CuN3Si2 [Cmc21, orthorhombic] by r2SCAN meta-GGA -> volume 11 Å³/atom
O3TiZr [Ibca, orthorhombic] by r2SCAN+U -> volume 12 Å³/atom
NNiTi5 [Fd-3m, cubic] by r2SCAN meta-GGA -> volume 14 Å³/atom
BaC2 [Cmcm, orthorhombic] by r2SCAN meta-GGA -> volume 21 Å³/atom
O6TbVZr [P-1, triclinic] by r2SCAN meta-GGA -> volume 13 Å³/atom
Cu2O7P2 [P-1, triclinic] by r2SCAN+rVV10 -> volume 11 Å³/atom; vs observed: Cu2O7P2 (C2/m): volume 10.91 Å³/atom (diffraction)
BaNb2Ni [P4/nmm, tetragonal] by r2SCAN meta-GGA -> volume 22 Å³/atom
Bi2O3 [R3m, rhombohedral] by r2SCAN meta-GGA -> volume 27 Å³/atom; vs observed: Bi2O3 (P-421c): volume 16.88 Å³/atom (diffraction)
CoO3Sb [R-3, rhombohedral] by r2SCAN+U+rVV10 -> volume 13 Å³/atom
HfO2 [C2/m] by r2SCAN meta-GGA -> volume 14 Å³/atom; vs observed: HfO2 (P21/c): volume 11.53 Å³/atom (diffraction)
Co2N5TaZr2 [P-3m1, trigonal] by r2SCAN meta-GGA -> volume 12 Å³/atom
AsSe2 [P21, monoclinic] by r2SCAN meta-GGA -> volume 28 Å³/atom